| formula | space group | case | experiment | functional | remark | result |
|---|---|---|---|---|---|---|
| hexagonal La2O2S | P-3m1 | +1.2% biaxial strain in the (11-20) plane | - | optB88-vdW | - | strain energy 2.809 meV per atom; average in-plane normal stress (+ tensile, − compressive) 1.952 GPa |
| Sr2HfZrO6 | Pmm2 | pressure: 9 GPa | - | DFT (PBEsol) | - | distance from O to its farthest first-shell neighbor 2.076 Å; dilatation ΔV/V -4.908 % |
| BaCaTi2O6 | Pm | pressure: 12 GPa | - | PW91 | - | electron effective mass m* 0.56 m₀ |
| Ta3W3N4 | P4mm | under uniaxial strain of +0.75% in the [001] direction | - | DFT (PBEsol) | - | cell volume per atom 11.5 Å³/atom |
| ZrSi3O8 | P3 | - | - | DFT (PBE) | doubtful | lattice parameter a 5.332 Å |
| RuCoNiGe6 | P3m1 | - | - | SevenNet-l3i5 (machine-learned potential) | without LO-TO splitting | highest phonon wavenumber at q = 0 (without LO–TO splitting) 256 cm⁻¹ |
| WMo3Se3S3Te2 | Pm | under biaxial strain of +4.5% in the (001) plane, other dimensions fixed | - | PBE+D3(BJ) | - | strain energy 51.20 meV per atom; average in-plane normal stress (+ tensile, − compressive) 8.500 GPa |
| SrPbO3 | I4/mcm | - | SrPbO3 (Pnma): band gap = 1.76 eV (optical) | HSE06@PBE | - | calculated bandgap energy 0.70 eV |
| SrBaF4 | P4/mmm | - | - | DFT (PBEsol) | - | static dielectric constant 8.0 |
| wurtzite SiC | - | -1% equibiaxial strain in (11-20) | - | MEAM (force field) | - | strain energy 3.427 meV per atom; average in-plane normal stress (+ tensile, − compressive) -5.346 GPa |
| In4BN3As2 | R3m | - | - | PET-MAD-S 1.6 (machine-learned potential) | - | lowest optical-branch frequency at the BZ center (negative for an imaginary mode) -371.8 cm⁻¹ |
| Ba2TiSnO6 | P4mm | +0.5% equibiaxial strain in (001) | - | rigid-ion Morse (force field) | doubtful | cell volume per atom 13.5 Å³/atom |
| MnNiAs2 | P-3m1 | -3.6% equibiaxial strain in (0001) | - | DFT (PBE) | not the ground state | lattice parameter a 3.445 Å; unit-cell parameter c 5.625 Å; density ρ 7.568 g/cc; average distance from each atom to its closest neighbor 2.422 Å; minimum first-shell coordination distance d_min of Ni 2.408 Å; distance from Ni to its farthest first-shell neighbor 2.813 Å |
| Mo3Ru3P2 | Pm | pressure: 6 GPa | - | r2SCAN meta-GGA | - | density of states within about 0.2 eV of the Fermi energy 0.691 states/eV per atom |
| In2AlAsSb2 | Imm2 | at 3 GPa | - | r2SCAN meta-GGA | - | cell volume per atom 29.2 Å³/atom |
| ZnGeSi2N4 | I-4 | under uniaxial strain of -1% in the [001] direction | - | DFT (PBEsol) | - | mean transverse strain ε_trans 0.375 % |
| AuGaC2O6 | R-3 | - | - | PET-OMat-S (machine-learned potential) | without LO-TO splitting | highest phonon wavenumber at q = 0 (without LO–TO splitting) 1357 cm⁻¹ |
| Ga2S3 | Imm2 | - | Ga2S3 (γ, F-43m): static permittivity = 7.5 (298 K, infrared reflectivity) | DFT-LDA | - | static dielectric constant 10.0 |
| Nb5CN4 | P-6m2 | - | - | MACE-MPA-0 (machine-learned potential) | - | E_f -0.88 eV atom⁻¹ |
| PtMn | P4/mmm | - | volume = 14.66 Å³/atom (diffraction) | MACE-MPA-0 (machine-learned potential) | doubtful: it relaxed to a cell whose proportions differ from the given one's by over 8% | cell volume per atom 15.0 Å³/atom |
| CoPtNi2Si4 | Pm | - | - | DFT-LDA | - | cell volume per atom 12.3 Å³/atom |
| BaTiO3 | C222_1 | - | - | DFT (PBEsol) | - | distance from Ba to its farthest first-shell neighbor 3.017 Å |
| KBiTi2O6 | P4/mmm | - | K0.5Bi0.5TiO3 (alloy, tetragonal, P4mm): density = 5.77 g/cm³ (ceramic, 298 K, X-ray density, powder XRD Rietveld) | DFT (PBE) | - | density ρ 6.023 g/cc; average distance from each atom to its closest neighbor 2.112 Å; lattice parameter a 3.938 Å; unit-cell parameter c 7.819 Å; avg. NN distance at the Bi site (12 neighbors) 2.703 Å |
| antifluorite Mg2Sn | - | - | Debye temperature = 340 K (from elastic constants, from measured elastic constants) | optB88-vdW | - | Poisson's ratio (Hill) 0.212; longitudinal acoustic velocity (polycrystalline average) 4.793 km/s; polycrystalline shear wave velocity 2.898 km/s; Debye temperature from elastic wave velocities 320.4 K |